Computed values

[MACE-MPA-0 (machine-learned potential)] TiSiN (space group I41md), (001) biaxial strain, ε = -0.8%: cell volume per atom = 11.3 Å³/atom
[PET-OMAD-S (machine-learned potential)] In4Ga2P3Sb2As (space group Cm): cell volume per atom = 26.6 Å³/atom
[PET-OMat-S (machine-learned potential)] SrFePt (space group Imma): cell volume per atom = 19.5 Å³/atom
[PBEsol] Cd4S3Se (space group P3m1): cell volume per atom = 25.5 Å³/atom
[PBEsol] Nb4AlC3 (space group P63/mmc), at 8 gigapascals: cell volume per atom = 12.3 Å³/atom
[revTPSS] GaIn3N4 (space group P-43m): cell volume per atom = 14.7 Å³/atom
[PBE] Nb4V2As5 (space group Ibam): cell volume per atom = 16.2 Å³/atom
[PET-OMAD-S (machine-learned potential)] MgZn3O4 (space group P3m1), +4.5% uniaxial strain parallel to [0001]: cell volume per atom = 12.0 Å³/atom
[PBE] Cs2Pt (space group P63/mmc): cell volume per atom = 40.6 Å³/atom
[rev-vdW-DF2] MnPS3 (space group C2/m), (001) biaxial strain, ε = +3%: cell volume per atom = 20.9 Å³/atom
[vdW-DF-cx] CsCl-type FeAl: cell volume per atom = 11.6 Å³/atom [measured: volume = 12.32 Å³/atom (diffraction)]
[MACE-MPA-0 (machine-learned potential)] TlTaS3 (space group Pnma) (remark: doubtful: it relaxed to a cell whose proportions differ from the given one's by over 8%): cell volume per atom = 24.1 Å³/atom [measured: volume = 22.97 Å³/atom (diffraction)]
[MACE-MPA-0 (machine-learned potential)] ScAlO3 (space group Imma): cell volume per atom = 9.7 Å³/atom [measured: ScAlO3 (Pnma): volume = 9.30 Å³/atom (293 K, diffraction)]
[PET-OMAD-S+D3(BJ) (machine-learned potential)] InGa2P3 (space group P3m1): cell volume per atom = 21.2 Å³/atom
[PBEsol] CuSbF4 (space group Cmmm), at 6 gigapascals: cell volume per atom = 13.6 Å³/atom
[WC] AlPO4 (space group I-4): cell volume per atom = 15.8 Å³/atom [measured: volume = 12.94 Å³/atom (diffraction)]
[r²SCAN] TaNb5N6 (space group Imm2), -3% uniaxial strain parallel to [001]: cell volume per atom = 10.7 Å³/atom
[PBEsol] AgCu5Sn6 (space group P-3m1): cell volume per atom = 19.0 Å³/atom
[revTPSS] Sn (space group Pm-3m): cell volume per atom = 27.9 Å³/atom [measured: Sn (I41/amd): volume = 27.06 Å³/atom (298 K, diffraction)]
[PBEsol] Lu3TaO7 (space group C2221): cell volume per atom = 12.7 Å³/atom
[PBE] Pb2HfSnS6 (space group Pmm2): cell volume per atom = 27.5 Å³/atom
[LDA] Mg2AgCd (space group Fm-3m), at 8 gigapascals: cell volume per atom = 16.5 Å³/atom
[PET-OMat-S (machine-learned potential)] MnGa2Al (space group Fm-3m) (remark: not the ground state): cell volume per atom = 16.6 Å³/atom
[LDA] In4PAs3 (space group Pmm2): cell volume per atom = 26.5 Å³/atom